Calculated properties

At the r2SCAN level, MgCdZn2O4 (P3m1) shows a calculated electronic band gap of 0.8 eV.

According to MS2, Co₆ZrGe₃Si₃ (P6̄m2, #187) has an electronic DOS in a window of about ±0.4 eV centered on the Fermi energy of 0.477 states/eV per atom.

At the PBE+D3(BJ) level, cubic RuSe₂ shows a formation energy of -0.5 eV/atom. Experimentally, RuSe2 (Pa-3) has a formation enthalpy of -162.1 kJ/mol (298.15 K, static decomposition pressures).

At the PET-OMat-S (machine-learned potential) level, Ni₃PdSi₄ (Pm, #6) ((001) in-plane biaxial strain of +2%) shows an elastic strain energy of 6.921 meV per atom and a mean biaxial stress (tension positive) of 4.155 GPa.

At the PBEsol level, SnSiO₄ (Cmmm, #65) (shear strain of +2.25% between the [001] and [010] directions) shows a minimum optical phonon frequency ω_min at the Γ point (imaginary modes negative) of 135.4 cm⁻¹, a ⟨ε∞⟩ of 4.081 and a n_avg (long-wavelength limit, mean over directions) of 2.020.

At the LDA (VWN) level, BaAl4 (I4/mmm) shows an electronic DOS in a window of about ±0.2 eV centered on the Fermi energy of 0.269 states/eV per atom.

According to PBE, cubic perovskite TiPbO₃ has a calculated electronic band gap of 1.6 eV.

At the PBE level, HgCd₂S₂Se (P3m1, #156) shows a minimum optical phonon frequency ω_min at the Γ point (imaginary modes negative) of 25.99 cm⁻¹.

According to r2SCAN, a 2D sheet of Hf₃S₂Se₂Te₂ has a WF of 4.8 eV.

According to PBE+U, InTl₁₀GdBa₂ (Immm, #71) has a highest spin moment of any atom of 7.020 μ_B.

At the LDA level, ZrNb₄CN₄ (R3m, #160) (under 7.5 GPa) shows an electronic DOS in a window of about ±0.2 eV centered on the Fermi energy of 0.448 states/eV per atom.

At the PET-OMat-S (machine-learned potential) level, PdIrFe₂ (P4/mmm, #123) ((001) in-plane biaxial strain of +0.8%) shows an elastic strain energy of 0.998 meV per atom and a mean biaxial stress (tension positive) of 1.427 GPa.

At the PBEsol level, TiMo2SnSe8 (C2/m) (-3% uniaxial strain along [001]) shows a unit-cell parameter a of 11.88 angstrom, a b of 6.752 angstrom, a cell parameter along the c axis of 7.524 angstrom, a ρ of 6.258 g/cm³, an average nearest-neighbor distance of 2.542 angstrom and a shortest bond length from Sn to its first coordination sphere of 2.726 angstrom.

According to SevenNet-0 (machine-learned potential), α-Mn₃O₄ ((100) in-plane biaxial strain of +1%) (remark: not the ground state) has an atomic volume of 12 Å^3/atom. Measurements on unstrained Mn3O4 (I41/amd) find a volume of 11.21 Å³/atom (diffraction).

At the r2SCAN level, Hf2ZrNbO8 (Pmm2) shows a calculated electronic band gap of 0.0 eV.

According to revPBE+D3(BJ), a sheet of GeC has an ionisation energy of 4.7 eV.

At the LDA (VWN) level, In2Ga2SbP3 (Cmm2) shows a calculated electronic band gap of 0.0 eV.

At the PBEsol0 level, GaAl2As3 (P3m1) shows a calculated electronic band gap of 2.3 eV.

At the LDA level, AlBNAs (R3m) (on the lattice of AlBNP) shows an electronic DOS in a window of about ±0.2 eV centered on the Fermi energy of 0.241 states/eV per atom.

At the PBE0@PBE level, Li₂SiO₃ (Cmc2₁, #36) ((001) in-plane biaxial strain of -1.2%) shows a calculated electronic band gap of 8.1 eV.

At the PET-OMat-S (machine-learned potential) level, 4H-SiC ((0001) in-plane biaxial strain of +1.5%) shows an atomic volume of 11 Å^3/atom. In experiments on unstrained SiC (24-layer polytype, R3m), the volume is 10.37 Å³/atom (diffraction).

At the PBE level, SnZnO₃ (R32, #155) (remark: doubtful) shows an orientationally averaged effective hole mass (harmonic average) of 1.760 m_0.

According to r2SCAN, GaBP₂ (P3m1, #156) (remark: without LO-TO splitting) has a highest phonon wavenumber at q = 0 (without LO–TO splitting) of 741 cm⁻¹.

According to rev-vdW-DF2, PbSi₃C (C2/m, #12) has an atomic volume of 19 Å^3/atom.

According to optB88-vdW, ScGaBN₃ (P3m1, #156) (remark: doubtful: it includes the strain energy of another functional's geometry) has a formation energy of -1.0 eV/atom.

According to PET-OMat-S (machine-learned potential), BiTlS₂ (R3̄m, #166) has a minimum optical phonon frequency ω_min at the Γ point (imaginary modes negative) of 37.24 cm⁻¹.

According to PBEsol, HgCdSb (F-43m) has an electronic DOS in a window of about ±0.2 eV centered on the Fermi energy of 0.527 states/eV per atom and an average vF of 8.737 10⁵ m/s.

At the GW (G0W0@LDA) level, cubic PbCsBr₃ shows a calculated electronic band gap of 2.5 eV.

According to PBE, MnWSb2 (P-3m1) has a total DOS at the Fermi energy of 1.367 states/eV per atom and a highest spin moment of any atom of 3.141 μ_B.

According to LDA, Al₂PAs (P3m1, #156) (uniaxial [0001] strain of +3%) has an atomic volume of 22 Å^3/atom.

According to SevenNet-0 (machine-learned potential), Zn2Ga3AlO8 (R-3m) has a minimum optical phonon frequency ω_min at the Γ point (imaginary modes negative) of 115.8 cm⁻¹.

According to PBE+U, GaCrSr₃O₆ (R3̄c, #167) has a unit-cell parameter a of 9.741 angstrom and a cell parameter along the c axis of 10.92 angstrom.